Simulation summary

Compound  Symmetry  Case  measured  Method  Remark  Result
Os  P63/mmc  Mn substituting for Os, 1 in 36  -  GGA-PBEsol  doubtful  density of states N(E) averaged over approximately EF ± 0.4 eV 0.585 states/eV per atom
BiSbTe3  P2/m  2D form, 2L  -  HSE06@PBE  -  calculated Eg 0.7 eV
rock-salt LuBi  Fm-3m  -  band gap 0 eV (metallic, no gap)  GGA-PBEsol  -  calculated Eg 0.0 eV
MgSnO3  R32  -  -  GGA-PBEsol  -  lattice parameter along the a axis 5.256 Å; c-axis lattice parameter 14.19 Å
MoP  P-6m2  (11-20)-oriented surface, 9.6 Å thick layer  -  vdW-DF-C09  doubtful: it includes the strain energy of another functional's geometry  E_surf 3.0 J/m²
Hf2ZrSe4Te2  C2/m  2D form, 1 layer thick  -  vdW-DF-cx  -  calculated Eg 0.0 eV
Li4OI2  I4/mmm  -  -  HSE06@PBE  -  calculated Eg 5.3 eV
LiCo6P4  P-6m2  -  -  SCAN  -  density of states N(E) averaged over approximately EF ± 0.4 eV 0.498 states/eV per atom
RbLi2H3  P-3m1  (11-20)-oriented surface, 10.0 Å thick layer  -  r²SCAN  doubtful: the cells may differ in a second way, such as a distortion that only some of them made, so their differences needn't come from the stated change  ionisation energy 3.0 eV
In2BAlN4  I-4  (100)-oriented surface, 11.4 Å thick layer  -  GGA-PBEsol  -  mean nearest-neighbor separation 1.712 Å; slab thickness d between the centres of the outermost atoms 10.71 Å; shortest interatomic distance 1.354 Å
CoPd2Ni2  I4mm  (110)-oriented surface, 7.4 Å thick layer  -  EAM (force field)  -  E_surf 1.7 J/m²
AgHf2N3  R-3m  -  -  GGA-PBEsol  without LO-TO splitting  ω_max(Γ) 682 cm-1
monoclinic NaOH  -  (010)-oriented surface, 15.2 Å thick layer  -  r2SCAN+D3(BJ)  -  electron affinity χ 1.1 eV
ordered Hf0.25Zr0.75O2  I-42m  point defect Y_Zr (site 1 of 2), 1-in-12 replacement  -  r2SCAN+D3(BJ)  -  net μ_spin per cell 1 μ_B; largest on-site spin moment 0.060 μ_B
ordered Mg2Sn0.5Ge0.5  P4/mmm  point defect Sb_Ge, 1-in-4 replacement  -  PET-OMat-S (machine-learned potential)  -  ΔE_sub 0.0 eV
Pb3S2Se  Immm  -  -  MACE-MPA-0 (machine-learned potential)  -  formation energy -0.6 eV atom⁻¹
TiSiO4  Cmmm  (100)-oriented surface, 12.5 Å thick layer  -  GGA-PBE  doubtful: it includes the strain energy of another functional's geometry  E_surf 0.5 J/m²
zinc-blende AlP  F-43m  -  band gap 2.45 eV (300 K, indirect)  HSE  -  calculated Eg 2.3 eV
hafnon (HfSiO4)  -  (110)-oriented surface, 4.6 Å thick layer  -  GGA-PBEsol  -  ionisation energy 7.9 eV
Ag2In3  P-3m1  (0001) surface, 5.8 Å film  -  LDA  doubtful: it includes the strain energy of another functional's geometry  E_surf 0.7 J/m²
Co3Ag  I4/mmm  (100)-oriented surface, 5.5 Å thick layer  -  MACE-MPA-0 (machine-learned potential)  -  E_surf 1.8 J/m²
Hf3ZrO8  I-42m  -  -  GGA-PBE  -  enthalpy of mixing ΔH_mix from the P42/nmc end members HfO2 and ZrO2 0.592 meV per atom
Fe2Co3Ni3  Pmmm  -  -  GGA-PBEsol  -  spin polarization ratio near the Fermi energy -43.96 %; largest on-site spin moment 2.700 μ_B
ordered Al0.5In0.5GaO3  R3  -  -  mBJ  -  calculated Eg 4.7 eV